Calculated properties

orthorhombic Cl5Li3NbO (space group #65) by r2SCAN+rVV10 → calculated E_g (direct) 1.10 eV
rhombohedral C2N2O2Sr (space group #161) by HSE06 hybrid DFT → calculated E_g (direct) 5.40 eV
SnWO4 (space group Cc) by HSE06 hybrid DFT → calculated E_g (direct) 2.00 eV, density 7.28 g cm⁻³, energy relative to the most stable decomposition products 14 meV/atom [expt.: SnWO4 (β, P213): band gap = 2.7 eV (approximate)]
Cr2Ir2C (space group R-3m) by r2SCAN meta-GGA → maximum local moment m_max 0.85 μB, magnetization 0.00 T, Fermi-level spin polarization magnitude 0.0 %, energy of the lowest non-ferromagnetic order relative to the ferromagnetic state -18 meV per magnetic atom
tetragonal H2PbYb2 (space group #139) by r2SCAN meta-GGA (remark: the magnetic order is undecided) → magnetization M 0.09 μB/atom
orthorhombic ClSbTe (space group #62) by r2SCAN+rVV10 → cell volume per atom 29.9 A^3/atom
γ-MnO2 (space group #12) by r2SCAN meta-GGA → formation energy from the elements -2.00 eV per atom [expt.: MnO2 (pyrolusite, P42/mnm): formation enthalpy = -520.9 kJ/mol (298 K)]
SrBi2O6 (space group P-31m) by r2SCAN meta-GGA → highest hole effective mass in any crystal direction 9.53 m_0, energy separation between the highest and second-highest valence bands at the VBM k-point 0.42 eV, minimum interband spacing to the next-higher band over near-edge electron states 2.16 eV, minimum VB1–VB2 splitting over states near the VBM 0.08 eV, abs(E_c↑ − E_c↓) 0.00 eV, splitting between the spin-up and spin-down valence band maxima 0.00 eV
tetragonal Ac4SbTe7 (space group #115) by r2SCAN+rVV10 → smallest principal value of the plasma frequency tensor 0.14 eV, free-carrier plasma frequency along the direction where it is highest 5.67 eV, rms electron velocity at the Fermi level 13.77 10⁵ m/s, ρ × λ 31.6 10⁻¹⁶ Ω m², minimum ρλ over the transport axes 21.1 10⁻¹⁶ Ω m², net transport spin polarization along the majority-spin direction 0.0 %
tetragonal AlMo2Si3 (space group #99) by r2SCAN meta-GGA → density 6.08 g cm⁻³, energy relative to the most stable decomposition products 38 meV/atom, cohesive energy of the solid 5.22 eV per atom, density of states at the Fermi level 0.43 per eV per atom
monoclinic Cl2NbS2 (space group #12) by r2SCAN+rVV10 → CBM effective mass 2.05 m_0
tetragonal ordered Ga0.5Al0.5Sb (space group #122) by a calculation of effective masses (r2SCAN on HSE06's structure, without spin-orbit coupling) → hole effective mass in the lightest direction 0.33 m_0, highest hole effective mass in any crystal direction 0.33 m_0, energy separation between the highest and second-highest valence bands at the VBM k-point 0.01 eV, minimum interband spacing to the next-higher band over near-edge electron states 0.00 eV, minimum VB1–VB2 splitting over states near the VBM 0.00 eV, mean m* of the heavier charge carrier (r²SCAN) 0.33 m_0
rhombohedral Ga2O3 (space group #160) by r2SCAN, of the electrons alone → birefringence 0.056, refr. index 1.990 [expt.: Ga2O3 (C2/m): refractive index = 1.93]
tetragonal AgAlTe2 (space group #122) by r2SCAN+rVV10 → density 5.35 g cm⁻³, energy relative to the most stable decomposition products -32 meV/atom, cohesive energy of the solid 3.38 eV per atom
tetragonal H4Li4Pd (space group #123) by r2SCAN meta-GGA → formation energy from the elements -0.44 eV per atom
cubic RhSSb (space group #198) by r2SCAN+rVV10 → conduction-band density of states effective mass 6.77 m_0, effective electron mass m_n* in the direction of lowest mass 2.27 m_0, largest principal value of the conduction-band effective mass tensor 2.27 m_0, energy separation to the next conduction band at the CBM 0.22 eV, valence-band DOS effective mass 2.39 m_0, hole effective mass in the lightest direction 0.46 m_0
monoclinic O2Pt (space group #12) by r2SCAN meta-GGA → calculated VBM–CBM gap 1.50 eV [expt.: O2Pt (P-3m1): band gap = 1.3 eV (film, optical)]
trigonal HMgSbSr (space group #156) by r2SCAN meta-GGA → cell volume per atom 23.6 A^3/atom
orthorhombic SnTe4Th (space group #36) by rev-vdW-DF2 → calculated VBM–CBM gap 0.63 eV
tetragonal BaGe2Rh2 (space group #139) by r2SCAN meta-GGA → magnetization M 0.00 μB/atom
tetragonal BeKO4V (space group #82) by r2SCAN meta-GGA → magnetization M 0.00 μB/atom
rhombohedral IrLi2MgSi (space group #160) by DFT (PBEsol) → 300 K nanowire resistivity for a square cross section 8 nm on a side 19.5 μΩ·cm
rhombohedral AlIO3Ti (space group #148) by r2SCAN with independent particles and G0W0's gap → ion-clamped dielectric constant within the independent-particle approximation (IPA) 3.26
hexagonal O25Ra10V6 (space group #174) by r2SCAN meta-GGA → formation energy from the elements -3.03 eV per atom
hexagonal B2Co3Hf (space group #191), wavelength: 633, thickness: 10 by PBEsol, for the best-conducting or the mean polarisation (remark: above a zero of ε1 at 3.67 eV that is too damped to count) → ħω_p of the lowest plasmon (most conductive polarisation or polarisation average) 15.48 eV
orthorhombic Ba2GeRh (space group #38) by r2SCAN meta-GGA → formation energy from the elements -0.54 eV per atom
orthorhombic CuTe3ThTl (space group #63) by r2SCAN, of the electrons alone, at long wavelengths → birefringence 0.299, refr. index 3.106
tetragonal Ca2Pb5Sb (space group #123) by r2SCAN meta-GGA → formation energy from the elements -0.41 eV per atom
triclinic F4O5Tc2 (space group #2) by r2SCAN+rVV10 → calculated VBM–CBM gap 2.38 eV
Ca2RhH6 (space group I4/mmm) by r2SCAN meta-GGA → density 3.59 g cm⁻³, energy relative to the most stable decomposition products 9 meV/atom, cohesive energy of the solid 3.26 eV per atom, density of states at the Fermi level 0.07 per eV per atom
tetragonal Os3TcZr4 (space group #123) by r2SCAN meta-GGA → magnetization M 0.00 μB/atom
rhombohedral Al2MgS4 (space group #166) by r2SCAN+rVV10 (remark: or more) → highest hole effective mass in any crystal direction 50 m_0